DFT results

At the DD-PBE0 level, ordered ZnIn₀.₅Al₁.₅O₄ (space group R3̄m) shows a theoretical widest gap near the Fermi level of 5.703 eV and a theoretical gap between filled and empty levels of 5.703 eV.
According to evGW0@r2SCAN, ordered SiS₁.₅Se₀.₅ (space group Cm) has a theoretical widest gap near the Fermi level of 4.868 eV and a theoretical gap between filled and empty levels of 4.868 eV.
At the GGA-PBEsol level, neutral antisite selenium on the tellurium sublattice (Se_Te) (site 1 of 2) in ordered GeSe₀.₂₅Te₀.₇₅ (space group Cm) (supercell size: 24 atoms) shows a theoretical widest gap near the Fermi level of 0.298 eV and a theoretical gap between filled and empty levels of 0.298 eV.
According to r²SCAN, a neutral calcium vacancy (V_Ca) (next to 6 Cu and 6 P) in Ca₃Cu₂Zn₂P₄ (space group P3̄m1) (supercell size: 33 atoms) has a theoretical widest gap near the Fermi level of 0.440 eV and a theoretical gap between filled and empty levels of 0.000 eV.
At the HSE level, Li₁₂Cu₃SeBr₁₄ (space group Cm) shows a theoretical widest gap near the Fermi level of 3.250 eV and a theoretical gap between filled and empty levels of 0.000 eV.
At the LDA level, a selenium-for-sulfur substitution (Se_S) (site 7 of 12) in GeS₂ (space group Pc) (substitution level 1/24) shows a theoretical widest gap near the Fermi level of 2.107 eV and a theoretical gap between filled and empty levels of 2.107 eV. As measured, undoped GeS2 (amorphous) has an optical gap of 3.07 eV (298 K, Tauc gap).
According to HISS, a ruthenium-for-germanium substitution (Ru_Ge) in GeBi₄Te₇ (space group P3̄m1) (substitution level 1/4) has a theoretical widest gap near the Fermi level of 1.110 eV and a theoretical gap between filled and empty levels of 1.110 eV. Experiment gives undoped GeBi4Te7 (P-3m1) a band gap of 0.22 eV (0 K, intrinsic conductivity against temperature).
At the DSH level, Zn₃Ga₂Ge₃N₈ (space group P4̄) shows a theoretical widest gap near the Fermi level of 3.171 eV and a theoretical gap between filled and empty levels of 3.171 eV.
At the B3LYP level, a neutral Al vacancy in Ga2AlN2P (space group Imm2) (30-atom cell) shows a theoretical widest gap near the Fermi level of 1.528 eV, a theoretical gap between filled and empty levels of 1.528 eV, a net spin moment of the cell of 1 μB and a largest spin moment on one atom of 0.284 μB.
At the HSE12 level, a 2D sheet of InSnTe shows a theoretical widest gap near the Fermi level of 1.024 eV and a theoretical gap between filled and empty levels of 1.024 eV.
According to r²SCAN, a neutral Pb vacancy (site 2 of 2) in Pb2TiSnO6 (space group R3) (30-atom cell) has a theoretical widest gap near the Fermi level of 2.167 eV and a theoretical gap between filled and empty levels of 2.167 eV.
At the r²SCAN level, a lead-for-molybdenum substitution (Pb_Mo) in layered hexagonal MgMoN₂ (substitution level 1/8) shows a theoretical widest gap near the Fermi level of 0.483 eV and a theoretical gap between filled and empty levels of 0.000 eV.
According to GGA-PBEsol, a lead-for-thallium substitution (Pb_Tl) in a sheet of CaTlI₃ (substitution level 1/6) has a theoretical widest gap near the Fermi level of 1.983 eV and a theoretical gap between filled and empty levels of 0.700 eV.
According to SCAN+rVV10, a barium-for-rubidium substitution (Ba_Rb) in ordered Rb₀.₅K₀.₅C (space group Pnma) (substitution level 1/8) has a theoretical widest gap near the Fermi level of 3.356 eV and a theoretical gap between filled and empty levels of 0.172 eV.
At the r2SCAN+D3(BJ)-ATM level, ZnIn2TiO6 (space group R3) shows a theoretical widest gap near the Fermi level of 2.934 eV and a theoretical gap between filled and empty levels of 2.934 eV.
At the HSE level, ZnGa₄GeN₆ (space group Cm) shows a theoretical widest gap near the Fermi level of 2.683 eV and a theoretical gap between filled and empty levels of 2.683 eV.